DFT results

Task: estimate the DFT (PBEsol) result for AlPO4 [I-4] (+2% biaxial strain in the (001) plane) (remark: without LO-TO splitting).
Answer: highest zone-center phonon frequency 1100 cm⁻¹

Q: What does DFT (PBE) give for Li2TaNbO6 [R-3] (+3% biaxial strain in the (0001) plane) (remark: without LO-TO splitting)?
A: The highest zone-center phonon frequency is 854 cm⁻¹.

Q: What does PET-OMat-S+D3(BJ) (machine-learned potential) give for AlLaTe3 [I-4m2] (remark: without LO-TO splitting)?
A: The highest zone-center phonon frequency is 327 cm⁻¹.

Q: What does MACE-MPA-0 (machine-learned potential) give for VZrN2 [R-3m] (remark: without LO-TO splitting)?
A: The highest zone-center phonon frequency is 453 cm⁻¹.

Task: estimate the PET-MAD-S 1.6 (machine-learned potential) result for α-sodium alanate (remark: without LO-TO splitting).
Answer: highest zone-center phonon frequency 1830 cm⁻¹
As measured, NaAlH4 (I41/a) has a highest zone-centre phonon of 1762 cm⁻¹ (Raman).

Q: What does DFT-LDA give for Ge2Ga2Te5 [P-3m1] (at the lattice parameters of Ge2Sb2Te5) (remark: without LO-TO splitting)?
A: The highest zone-center phonon frequency is 174 cm⁻¹.

Q: What does DFT (PBE) give for InCu2ScO4 [P-3m1] (remark: without LO-TO splitting)?
A: The highest zone-center phonon frequency is 699 cm⁻¹.

Q: What does DFT (PBE) give for Ga2AsSb [R3m] (at the lattice parameters of In2AsSb) (remark: without LO-TO splitting)?
A: The highest zone-center phonon frequency is 178 cm⁻¹.

Q: What does MACE-MPA-0 (machine-learned potential) give for Zr2CO [R-3m] (remark: without LO-TO splitting)?
A: The highest zone-center phonon frequency is 531 cm⁻¹.

Q: What does DFT (PBEsol) give for magnesium sulfide [P63mc] (-2.25% biaxial strain in (11-20), no Poisson relaxation) (remark: without LO-TO splitting)?
A: The highest zone-center phonon frequency is 410 cm⁻¹.
Measurements on unstrained MgS (Fm-3m) find a highest zone-centre phonon of 240 cm⁻¹ (infrared spectroscopy).

Task: estimate the DFT (PBEsol) result for nickel disilicide [Fm-3m] ([110] axis strained uniaxially by -2.25%) (remark: without LO-TO splitting).
Answer: highest zone-center phonon frequency 359 cm⁻¹

Task: estimate the SevenNet-l3i5 (machine-learned potential) result for rock salt cerium monosulfide (remark: without LO-TO splitting).
Answer: highest zone-center phonon frequency 241 cm⁻¹